First-principles data

[DFT (PBE)] Co3YB2 [P6/mmm], +2% biaxial strain in the (0001) plane: average volume per atom = 11 Å³ per atom; vs experiment: unstrained Co3YB2 (P6/mmm): volume 11.18 Å³/atom (diffraction)
[DFT (PBE)] AlRbH4 [I-4m2]: average volume per atom = 18 Å³ per atom
[DFT (PBEsol)] Mg2Hg2S3Se [P3m1]: average volume per atom = 25 Å³ per atom
[r2SCAN meta-GGA] fluorite-type MgF2: average volume per atom = 10 Å³ per atom; vs experiment: MgF2 (P42/mnm): volume 10.88 Å³/atom (diffraction)
[DFT (PBE)] Nb3YC3 [P-6m2], +1.5% biaxial strain in the (0001) plane: average volume per atom = 16 Å³ per atom
[MACE-MPA-0 (machine-learned potential)] tetragonal CsO2, at 6 GPa: average volume per atom = 20 Å³ per atom; vs experiment: CsO2 (I4/mmm) at ambient pressure: volume 24.55 Å³/atom (diffraction)
[GFN1-xTB (tight binding)] Sn2Si3CGe4 [Imm2]: average volume per atom = 22 Å³ per atom
[r2SCAN meta-GGA] NbHf5C6 [C2/m], +1% biaxial strain in the (001) plane: average volume per atom = 12 Å³ per atom
[SevenNet-l3i5 (machine-learned potential)] rock salt NaCl [Fm-3m]: average volume per atom = 23 Å³ per atom; vs experiment: volume 22.43 Å³/atom (diffraction)
[EAM (force field)] CuNi [P-3m1]: average volume per atom = 12 Å³ per atom
[SevenNet-l3i5 (machine-learned potential)] GeSiO4 [P2_1]: average volume per atom = 16 Å³ per atom
[GFN1-xTB (tight binding)] w-InN: average volume per atom = 17 Å³ per atom; vs experiment: volume 15.39 Å³/atom (diffraction)
[DFT (PBEsol)] antiperovskite SnCa3O: average volume per atom = 22 Å³ per atom; vs experiment: volume 22.59 Å³/atom (diffraction)
[DFT (PBE)] NaKCl2 [R-3m]: average volume per atom = 28 Å³ per atom
[DFT-LDA] BiO2 [P4_2/mnm], at 2 GPa: average volume per atom = 15 Å³ per atom; vs experiment: BiO2 (P21/m) at ambient pressure: volume 23.80 Å³/atom (298 K, diffraction)
[DFT (PBEsol)] NbTa5 [Pmm2]: average volume per atom = 18 Å³ per atom